DFT results

When Ag3Te6BrCl2 (P1) (at a pressure of 1.5 GPa) is calculated with SG4, the calculated band gap is 0.00 eV.
When Ge2Si3 (Imma) (+1% isotropic strain within the (010) plane) is calculated with LAK, the calculated band gap is 0.95 eV.
We ran DFT-r2SCAN on Fe6CoPd2Ni3 (P4mm) and found that its calculated band gap is 0.00 eV.
We ran DFT-HSE06 on Pt3Cu7 (Cm) and found that its calculated band gap is 0.00 eV.
We ran DFT-r2SCAN on LiAgScAlS4 (I-4) and found that its calculated band gap is 2.64 eV.
When Sr3V2O8 (R-3m) (+2% biaxial strain in the (10-10) plane) is calculated with DFT-PBEsol, the calculated band gap is 3.53 eV. Experimentally, unstrained Sr3V2O8 (R-3m) has a band gap of 3.45 eV (powder, 295 K, UV-visible diffuse reflectance).
When Pb2NiF6 (P-3m1) (on the lattice of Ba2NiF6) is calculated with rSCAN, the calculated band gap is 3.01 eV.
When Ti2MoCo6Ni3 (R3m) is calculated with DFT-HSE06, the calculated band gap is 0.00 eV.
We ran HSE12s on B4PAsSb2 (Pmm2) and found that its calculated band gap is 0.80 eV.
We ran GW (G₀W₀@HSE06) on BaGe3O4 (P-62c) (+2.4% biaxial strain in the (10-10) plane) and found that its calculated band gap is 3.83 eV.
We ran DFT-HSE06 on Mn2Fe2Pt3 (Imm2) and found that its calculated band gap is 0.00 eV.
We ran HSE06+D3(BJ) on Zr3SSe5 (Cm) and found that its calculated band gap is 1.08 eV.